DFT results

PBE gives tetragonal YHfOsIr in P4mm, no. 99 a volume of 18.8 Å³ per atom. constrained RPA (on r2SCAN's bands without spin) predicts that double perovskite Dy2CoTiO6 (bands: r2scan) has a repulsion U in the frontier d bands by constrained RPA of 3.6 eV, a Hund's coupling J in the frontier d bands by constrained RPA of 0.49 eV, a ratio U/W of the frontier d bands by constrained RPA of 1.45 and a ratio of the cost of moving an electron between two ions to its orbitals' spread by hopping of 2.49. r2SCAN+U gives LiAsO3 in R3c a volume of 8.5 Å³ per atom. In the lab, LiAsO3 (R-3) shows a volume of 9.48 Å³/atom (diffraction). r2SCAN gives trigonal BaInGaH2 in P3m1, no. 156 a calculated band gap of 0.00 eV. HSE06 predicts that rhombohedral La2Al3I12Br3 in R-3c, no. 167 has a calculated least direct gap of 3.93 eV. r2SCAN+rVV10 gives Tl2PdSe2 in Pbam a bulk modulus of 44 GPa. r2SCAN+U predicts that triclinic Cs2NiFeO4 in P-1, no. 2 has a volume of 17.7 Å³ per atom. HSE06 gives tetragonal KCdAs in P4/nmm, no. 129 a calculated least direct gap of 0.89 eV. r2SCAN predicts that cubic Ba2TiTaO6 in Fm-3m, no. 225 has a volume of 13.3 Å³ per atom. r2SCAN gives monoclinic SrMnPt2(CN)4 in C2/m, no. 12 (remark: the magnetic order is undecided) a net moment of 0.00 μB per atom. r2SCANh predicts that cubic perovskite strontium titanate has a volume of 11.8 Å³ per atom. Experimentally, it has a volume of 11.85 Å³/atom (diffraction). r2SCAN+U+rVV10 predicts that orthorhombic VO(OH) (vanadium oxyhydroxide) in Pmn21, no. 31 has a volume of 8.2 Å³ per atom. PBE gives trigonal ordered Cs0.5Rb0.5Au in P-3m1, no. 164 a density of 5.29 g/cm³, an energy above competing phases of 34 meV/atom and a cohesive energy of 2.16 eV/atom. r2SCAN+D3 gives monoclinic HgAuSCl in P21/m, no. 11 a density of 7.56 g/cm³ and an energy above competing phases of 52 meV/atom. r2SCAN+rVV10 gives tetragonal Cs2GeF6 (cesium hexafluorogermanate) in P42/mnm, no. 136 a net moment of 0.00 μB per atom. PBE gives orthorhombic VBeGe in Pnma, no. 62 a net moment of 0.00 μB per atom.